[r2SCAN] BaMgAg₄In₂ (R3̄m): heat of formation = -0.22 eV/atom
[r2SCAN] CaMnIn₄S₈ (R3m): Mn–S nearest-neighbor distance = 2.53 Å, In–S nearest-neighbor distance = 2.54 Å, Ca–S nearest-neighbor distance = 2.61 Å
[r2SCAN] Mg6Pt2Ag (P-3m1): reflectance (λ = 450 nm) = 63 %, reflectance (λ = 550 nm) = 64 %, reflectance (λ = 633 nm) = 64 %, reflectance (λ = 650 nm) = 66 %
[r2SCAN+rVV10] KMnP2Se7 (P1): magnetization = 0.16 T, spin polarisation at the Fermi level = 100 %
[r2SCAN] LaMg₂Au₄Zn (R3̄m): density of states at the Fermi level with spin-orbit coupling = 0.49 per eV per atom
[r2SCAN] TaFeNi₁₄ (P4/mmm): local magnetic moment on Ta = -0.12 μB, local magnetic moment on Fe = 3.28 μB
[r2SCAN] BiGaAl₂O₆ (C2/c): electric field gradient Vzz at Bi = 30.0 ×10²¹ V/m², electric field gradient asymmetry η at the bismuth nucleus = 0.01, magnitude of the Bi quadrupole coupling constant = 306 MHz, max. NQR freq. (Bi) = 51.0 MHz, electric field gradient Vzz at Ga = -10.9 ×10²¹ V/m², electric field gradient asymmetry η at the gallium nucleus = 0.64
[r2SCAN] ScNbC₂ (P6₃/mmc): imaginary part of the dielectric constant due to interband transitions at 0.5 eV = 29, imaginary part of the dielectric constant due to interband transitions at 0.75 eV = 29, imaginary part of the dielectric constant due to interband transitions at 1 eV = 29, imaginary part of the dielectric constant due to interband transitions at 1.25 eV = 30, imaginary part of the dielectric constant due to interband transitions at 1.5 eV = 25, imaginary part of the dielectric constant due to interband transitions at 2 eV = 14
[r2SCAN] Sc2W2C3 (C2/m): average Bader charge of Sc = 1.67 e, average Bader charge of W = 1.03 e, average Bader charge of C = -1.80 e
[r2SCAN] NiAs-type IrSn (P6₃/mmc): mean atomic volume = 19.4 Å³ per atom [measured: volume = 19.05 Å³/atom (diffraction)]
[r2SCAN] SrCoGe₂ (Cmcm): average Bader volume of Sr = 18.9 Å³, average Bader volume of Co = 14.8 Å³, average Bader volume of Ge = 21.9 Å³
[r2SCAN+U] Mn₆O₇F₅ (C2): hole mass 3° off the a-axis = 2.8 m_e, effective hole mass along a direction tilted 3° from the normal to the a–b plane = 9.0 m_e, b-axis hole mass mh,b = 17 m_e
[r2SCAN] Zn₄In₂O₇ (P6₃/mmc): elastic tensor component C11 = 232 GPa, elastic tensor component C12 = 152 GPa, elastic tensor component C13 = 94.7 GPa, elastic tensor component C33 = 223 GPa, elastic tensor component C44 = 45.7 GPa
[r2SCAN] Ca₄AgAu₃ (I4/mmm): average Bader charge of Ca = 1.37 e, average Bader charge of Ag = -1.05 e, average Bader charge of Au = -1.48 e
[r2SCAN] ordered AgIn₀.₅Ga₀.₅ (R3m) (remark: metallic, and in good metals electrons carry most of the heat): bulk/shear modulus ratio = 8.28, longitudinal sound velocity = 3.14 km/s, S-wave velocity VS = 1.01 km/s, average sound velocity = 1.15 km/s, T_Debye = 129 K, minimum lattice thermal conductivity = 0.40 W/(m K)
[r2SCAN] Hf₂NbRu₅B₂ (P4/mbm): reflectance (λ = 450 nm) = 56 %, reflectance (λ = 550 nm) = 56 %, reflectance (λ = 633 nm) = 56 %, reflectance (λ = 650 nm) = 56 %